First-principles data

SnPt$_6$GeSi (space group P$\bar{6}$) by PBE => unit cell dimension a 6.785 Å, c 3.669 Å, calculated density 15.78 g/cm3, ⟨d$_{NN}$⟩ 2.532 Å
Nb$_7$ZrN$_8$ (space group P2/m) by PBEsol => unit cell dimension a 5.397 Å, b lattice parameter 3.105 Å, c 10.32 Å, calculated density 8.317 g/cm3, ⟨d$_{NN}$⟩ 2.165 Å, lattice angle β of the conventional cell 99.69 °
PdVHo (space group P$\bar{6}$2m) by PBE => unit cell dimension a 6.610 Å, c 4.663 Å
PdPtMg$_2$ (space group Fm$\bar{3}$m) by PBE => unit cell dimension a 6.349 Å, calculated density 9.086 g/cm3, ⟨d$_{NN}$⟩ 2.749 Å
Al$_2$GaIn$_3$N$_6$ (space group Cm) by PBE => unit cell dimension a 12.38 Å, b lattice parameter 3.347 Å, c 8.028 Å, calculated density 5.709 g/cm3, ⟨d$_{NN}$⟩ 1.997 Å, lattice angle β of the conventional cell 105.1 °
Cd$_4$SSe$_2$Te (space group P3m1) by r2SCAN => unit cell dimension a 4.371 Å, c 14.27 Å, calculated density 5.395 g/cm3, ⟨d$_{NN}$⟩ 2.643 Å, shortest Se–neighbor distance in the first coordination shell 2.664 Å, longest Se bond length in the first coordination shell 2.668 Å
TiHfSi$_2$ (space group P2$_1$/m), -2.4% strain applied along the [001] axis by PBEsol => unit cell dimension a 5.120 Å, b lattice parameter 3.722 Å, c 6.513 Å, calculated density 7.563 g/cm3, ⟨d$_{NN}$⟩ 2.520 Å, shortest Ti–neighbor distance in the first coordination shell 2.570 Å
MnScSi (space group P$\bar{6}$2m), spin-unpolarized by PBEsol => unit cell dimension a 6.660 Å, c 3.370 Å, calculated density 4.925 g/cm3, ⟨d$_{NN}$⟩ 2.504 Å; vs observed: MnScSi (Fe2P type, P-62m): a = 6.551, c = 3.861 Å (X-ray diffraction), density 4.44 g/cm³ (X-ray density, X-ray diffraction)
VW2MoSi8 (space group P2/m), +1% biaxial strain in the (010) plane by r2SCAN => unit cell dimension a 4.550 Å, b lattice parameter 4.494 Å, c 7.889 Å, calculated density 7.609 g/cm3, ⟨d$_{NN}$⟩ 2.581 Å, shortest V–neighbor distance in the first coordination shell 2.584 Å
fcc aluminum, under an applied pressure of 6 GPa by r2SCAN => unit cell dimension a 3.915 Å, calculated density 2.987 g/cm3, ⟨d$_{NN}$⟩ 2.768 Å, shortest Al–neighbor distance in the first coordination shell 2.768 Å, longest Al bond length in the first coordination shell 2.768 Å, volume change -5.495 %; vs observed: Al (Fm-3m) at ambient pressure: a = 4.034 Å (diffraction), density 2.6989 g/cm³ (99.996% pure)
In$_2$Sc$_2$YN$_5$ (space group R$\bar{3}$m), ε$_{biax}$ = -0.5% in the (0001) plane by PBE => unit cell dimension a 3.314 Å, c 39.93 Å, calculated density 6.274 g/cm3, ⟨d$_{NN}$⟩ 2.318 Å, shortest N–neighbor distance in the first coordination shell 2.276 Å, longest N bond length in the first coordination shell 2.364 Å
TaSi$_3$C$_4$ (space group P3m1), +1.5% strain applied along the [11$\bar{2}$0] axis by r2SCAN => unit cell dimension a 3.143 Å, c 21.10 Å, calculated density 5.714 g/cm3, ⟨d$_{NN}$⟩ 1.927 Å, shortest Si–neighbor distance in the first coordination shell 1.888 Å, longest Si bond length in the first coordination shell 1.926 Å